With the study of doping limits (r²SCAN, against HSE06's band edges), we obtain for zinc cyanamide (space group I-42d) an n-type Fermi-level pinning position below the conduction band edge of 0.80 eV, a lowest Fermi level attainable by p-type doping, referenced to the VBM of 1.35 eV and a larger of the n-type and p-type doping limits of 1.35 eV.
Calculations on the (0001) surface of La3IrCu5 (space group P-6m2) with DFT-r2SCAN yield a γ<sub>surf</sub> of 1.0 J/m².
With a hybrid's calculation of manganese's light (HSE06 ΔSCF on r²SCAN+U's structure, scaled to measurement), we obtain for scheelite-type calcium molybdate (space group I4<sub>1</sub>/a) an emission energy E<sub>em</sub> of Mn²⁺ of 2.263 eV.
When ZnSnO3 (R3c) is measured, the band gap is 3.4 eV. Calculations on LiNbO3-type zinc metastannate with DFT-HSE06 yield a computed smallest valence-to-conduction band separation at the same k-point of 3.21 eV.
With r²SCAN+rVV10, we obtain for Cs<sub>3</sub>IO (space group Pm-3m) an enthalpy of formation of -1.4 eV atom⁻¹.
With DFT-r2SCAN, we obtain for Ni3Ga (space group P63/mmc) a ρ of 9.20 g/cc, an E<sub>compound</sub> − E<sub>competing</sub> phases of 14 meV per atom, an atomization energy per atom of 4.46 eV atom⁻¹ and an electronic density of states at the Fermi level N(E<sub>F</sub>) of 0.69 per eV per atom.
Measurements on Au5Sn (R32) find a Young's modulus of 62 GPa (resonance). With DFT-r2SCAN, we obtain for ζ′-Au<sub>5</sub>Sn a shear modulus G of 17 GPa and a Young's modulus of 48 GPa.
With r²SCAN+rVV10, we obtain for a neutral missing Cu atom in chalcopyrite copper gallium telluride (Cu-rich) a formation energy E<sub>f</sub> of 0.1 eV.
With DFT-r2SCAN, we obtain for AuCa<sub>4</sub>Zn<sub>3</sub> (space group P4/mmm) a ρ of 4.76 g/cc, an E<sub>compound</sub> − E<sub>competing</sub> phases of 55 meV per atom, an atomization energy per atom of 2.40 eV atom⁻¹ and an electronic density of states at the Fermi level N(E<sub>F</sub>) of 0.62 per eV per atom.
Calculations on CO<sub>5</sub>Sc<sub>5</sub> (space group C2/m) with DFT-r2SCAN yield a magnetic moment of 0.0 μB/atom.
Calculations on the (0001) surface of ZrB (space group R-3m) with RPBE yield a RPBE ΔE<sub>ads</sub>(*H) of -1.06 eV, a RPBE E<sub>ad</sub>(CH<sub>3</sub>) of -0.21 eV and a RPBE adsorption energy of H relative to that of CH<sub>3</sub> of -0.85 eV.
Calculations on Al<sub>7</sub>O<sub>48</sub>RuW<sub>12</sub> (space group P1) with DFT-r2SCAN yield a compression modulus of 45 GPa.
With r²SCAN+rVV10, we obtain for Au<sub>4</sub>Dy<sub>3</sub>Zn<sub>2</sub> (space group Amm2) a volume of 20 A^3/atom.
With r²SCAN+rVV10, we obtain for MgSe<sub>4</sub>SiTl<sub>2</sub> (space group I-42m) an enthalpy of formation of -0.8 eV atom⁻¹.
Calculations on ordered MoTe<sub>0.5</sub>Se<sub>1.5</sub> (space group P2<sub>1</sub>/m) with r²SCAN+rVV10 yield an enthalpy of formation of -0.6 eV atom⁻¹.
Calculations on AgInTe<sub>3</sub>Zn(5 1 -2) (space group Cm) with DFT-r2SCAN yield a γ<sub>surf</sub> of 0.3 J/m².